Calculated properties

Calculations on Mg6GeO8 (space group Fm-3m) (-0.8% biaxial strain in the (001) plane) with r2SCAN+rVV10 yield an electron effective mass of 0.37 m0.
With LDA, we obtain for Cu$_2$NiAl$_3$ (space group P4/mmm) (in the Ru$_2$NiAl$_3$ lattice) a N(E) within ~0.2 eV of E$_F$ of 0.213 states/eV per atom.
With HSE06, we obtain for Mn6CN2 (space group P-31m) (at 5 GPa) a calculated bandgap of 0.0 eV.
With PBEsol, we obtain for spinel ZnGa$_2$O$_4$ (biaxially strained by +0.5% in the (001) plane) (remark: doubtful) a hole conductivity effective mass (directional harmonic mean) of 1.622 m0.
With r2SCAN, we obtain for Mg$_2$Zr$_2$CoPdIn$_2$ (space group P$\bar{4}$m2) a R(589 nm) of 51.51 %, an index of refraction at 589 nm of 3.109, an extinction coefficient at 589 nm of 2.960, an index of refraction at 193 nm of 1.525 and an extinction coefficient at 193 nm of 2.275.
With HSE06, we obtain for Pt$_6$Cu$_8$SnPb (space group P$\bar{1}$) (biaxially strained by -0.5% in the (001) plane) a calculated bandgap of 0.0 eV.
Calculations on TaV$_5$Nb (space group P$\bar{1}$) (under 20 GPa) with r2SCAN yield a N(E) within ~0.4 eV of E$_F$ of 1.312 states/eV per atom.
With r2SCAN+rVV10, we obtain for C$_{10}$H$_4$F$_2$O$_2$S (space group Pnma) (under 6 GPa) a cell volume per atom of 9 Å³ per atom. As measured, C10H4F2O2S (Pnma) at ambient pressure has a volume of 11.22 Å³/atom (120 K, diffraction).
With HSE06, we obtain for AgZnNbO$_4$ (space group I$\bar{4}$) (in the AgZnVO$_4$ lattice) a mean nearest-neighbor separation of 1.918 Å and a mean bond length between the Nb site and its 4 nearest neighbours of 1.835 Å.
Calculations on Ti4CrMoPt2 (space group P4/mmm) with vdW-DF-C09 yield a N(E) within ~0.2 eV of E$_F$ of 0.710 states/eV per atom.
Calculations on MgLi$_2$TiS$_4$ (space group I$\bar{4}$2m) with r2SCAN yield a stiffness matrix element C33 of 49.71 GPa, a stiffness matrix element C44 of 18.34 GPa, a Poisson's ratio (Voigt–Reuss–Hill average) of 0.336, a longitudinal sound speed in the polycrystalline material of 5.502 km s⁻¹, a polycrystalline transverse sound velocity of 2.737 km s⁻¹ and a Debye temperature from elastic wave velocities of 329.2 K.
With r2SCAN, we obtain for YRu$_3$Si$_2$ (space group P6/mmm) (biaxially strained by +1% in the (10$\bar{1}$0) plane) a strain-induced change in total energy of 3.082 meV/atom and a direction-averaged in-plane stress σ$_{ip}$ (positive for tension) of 3.216 GPa.